With PBEsol, we obtain for As3Mg6P (space group R-3m) a direction-averaged hole mass m_h (harmonic mean) of 0.468 m₀.
Calculations on AsSb3 (space group Cm) (-0.5% (100) biaxial strain) with rVV10 yield a longest As bond length in the first coordination shell of 2.781 angstrom.
Calculations on the titanium indium nitride Ti3InN4 (space group Pm-3m) (constrained to the Zr3InN4 lattice) with PBE yield a bulk modulus of 94 GPa.
Calculations on O6Si2Zr (space group C222) (-1.5% (100) biaxial strain) with PBEsol yield a CBM effective mass of 0.58 m₀.
As measured, Mn3Ge (D0_22, I4/mmm) has a saturation moment per atom of 0.23 μB (298 K, composition Mn3.4Ge). With AM05, we obtain for the manganese germanide Mn3Ge (space group Pm-3m) a net magnetization of 1.25 μ_B/atom.
Calculations on Pb2TiSnO6 (space group P4/mmm) with PBE (remark: doubtful) yield a CBM effective mass of 0.71 m₀.
With LDA, we obtain for rock salt NSc (space group Fm-3m) (+3% (111) biaxial strain) a strain energy E_s of 29.08 meV per atom and an average in-plane stress (tensile positive) of 13.97 GPa.
With LDA, we obtain for AlBN2 (space group P-4m2) a G_H of 192.5 GPa, a modulus of elasticity (Hill average) of 469.8 GPa, an elastic constant C11 of 602.5 GPa, an elastic constant C12 of 36.67 GPa and an elastic constant C13 of 177.4 GPa.
With PBEsol, we obtain for CCr2Mo2N3 (space group P-6m2) (P-6m2 configuration, 20% heteroatomic pairs) a formation enthalpy of -0.55 eV per atom.
With PBEsol, we obtain for the tantalum vanadium gallium germanide Ta3V3GaGe (space group R3) (P = 10 GPa) an a-axis length of 6.904 angstrom, a lattice parameter c of 8.340 angstrom, a crystallographic density D_x of 12.12 g/cm3, an average nearest-neighbor distance ⟨d_NN⟩ of 2.486 angstrom, a shortest center-to-vertex distance in the Ga coordination polyhedron of 2.689 angstrom and a longest Ga bond length in the first coordination shell of 2.764 angstrom.
With CHGNet 0.3.0 (machine-learned potential), we obtain for CSi3 (space group R3m) an average volume per atom of 14.1 A^3/atom.
Experiment gives SrRuO3 (orthorhombic) a saturation moment per atom of 0.28 μB (low temperature). Calculations on the strontium ruthenium oxide SrRuO3 (space group I4/mcm) with WC yield a net magnetization of 0.34 μ_B/atom.
With PBEsol, we obtain for the hafnium zirconium nitride HfZrN2 (space group P4/mmm) (constrained to the HfTiN2 lattice) a near-Fermi-level density of states (DOS, window half-width ≈ 0.2 eV) of 0.272 states/eV per atom and a mean Fermi velocity ⟨v_F⟩ of 11.06 10⁵ m/s.
With PET-OMat-S (machine-learned potential), we obtain for the manganese cobalt nitride Mn5Co3N2 (space group Pmm2) (+3.6% [010]/[100] shear strain) a strain energy E_s of 2.773 meV per atom and a shear component of the stress tensor of 2.333 GPa.
With PBE, we obtain for BaGaGeH (space group P3m1) (+3% (11-20) biaxial strain) (remark: without LO-TO splitting) a maximum zone-center phonon frequency (no LO-TO splitting) of 1062 cm⁻¹.
Calculations on Lu2Si2O7 (space group C2/m) (+2% biaxial strain in the (010) plane, other dimensions held) with PBEsol yield a strain energy E_s of 10.63 meV per atom and an average in-plane stress (tensile positive) of 6.972 GPa.
Calculations on the niobium vanadium carbide NbVC (space group P3m1) (+3% (11-20) biaxial strain) with PBEsol yield an ε_zz (z normal to the (11-20) plane) of -1.672 %.
With LDA, we obtain for a nanosheet of S4SeTe3Ti4 (biaxial strain ε_∥ = +1.2%) a calculated energy band gap of 0.00 eV.
With PBE0@PBE, we obtain for a nanosheet of tin platinum selenide SnPtSe4 a valence band maximum below the vacuum level of 6.42 eV.
With PBE, we obtain for the cesium silver oxide CsAg3O2 (space group P-3m1) (-0.8% (0001) biaxial strain) an a-axis length of 5.755 angstrom, a lattice parameter c of 5.745 angstrom, a crystallographic density D_x of 4.923 g/cm3, an average nearest-neighbor distance ⟨d_NN⟩ of 2.358 angstrom, a shortest center-to-vertex distance in the Cs coordination polyhedron of 3.688 angstrom and a longest Cs bond length in the first coordination shell of 4.066 angstrom.
Calculations on ScIn3N4 (space group Pm-3m) (-3% biaxial strain in the (001) plane) with SCAN yield a strain energy E_s of 26.89 meV per atom and an average in-plane stress (tensile positive) of -11.92 GPa.
With PET-OMat-S (machine-learned potential), we obtain for the zirconium nitride Zr2N (space group P4_2/mnm) (-3% (001) biaxial strain) an average volume per atom of 15.5 A^3/atom.
With revPBE+SOC, we obtain for ClCu2I (space group P3m1) a direction-averaged hole mass m_h (harmonic mean) of 0.417 m₀.
Calculations on NaIO2F2 (space group Cmcm) (-1.2% biaxial strain in the (010) plane) with PBEsol yield a longest Na bond length in the first coordination shell of 2.350 angstrom and an ε_zz (z normal to the (010) plane) of 0.392 %.
Calculations on the titanium sulfide TiS2 (space group P-3m1) (+1.5% (0001) biaxial strain) with r2SCAN+rVV10 yield a strain energy E_s of 4.503 meV per atom and an average in-plane stress (tensile positive) of 2.586 GPa.
With PBEsol, we obtain for the tantalum ruthenium nitride Ta4Ru2N3 (space group C2/m) (constrained to the Ta4Nb2N3 lattice) an average nearest-neighbor distance ⟨d_NN⟩ of 2.130 angstrom and a mean distance d_avg of the 3 nearest atoms from the Ru site of 2.193 angstrom.
When unstrained O2Ti (P42/mnm) is measured, the volume is 10.41 Å³/atom (diffraction). With PBEsol, we obtain for rutile O2Ti (+1% (001) biaxial strain) an average volume per atom of 10.5 A^3/atom.
In the lab, unstrained NaOH (P21/m) shows a volume of 10.98 Å³/atom (diffraction). With r²SCAN, we obtain for monoclinic NaOH (space group P21/m) (-1% biaxial strain in the (001) plane) an average volume per atom of 10.3 A^3/atom.
With SCAN, we obtain for Ru3Co (space group P-6m2) a near-Fermi-level density of states (DOS, window half-width ≈ 0.2 eV) of 0.790 states/eV per atom, a mean Fermi velocity ⟨v_F⟩ of 5.077 10⁵ m/s, a spin polarization ratio near the Fermi energy of -17.12 % and a highest spin moment of any atom of 1.706 μ_B.
Calculations on C5Si4Sn (space group I-4) with PBE+D3(BJ) yield a calculated E_g^dir of 2.309 eV.
With PBEsol, we obtain for the cadmium zinc sulfide CdZn3S4 (space group P-43m) (remark: without LO-TO splitting) a maximum zone-center phonon frequency (no LO-TO splitting) of 319 cm⁻¹.
Experiment gives Cu (Fm-3m) a C44 of 75.4 GPa (at room temperature, by averaging published measurements, on single crystals). Calculations on Cu (space group Fm-3m) with PBEsol yield an elastic constant C44 of 93.12 GPa.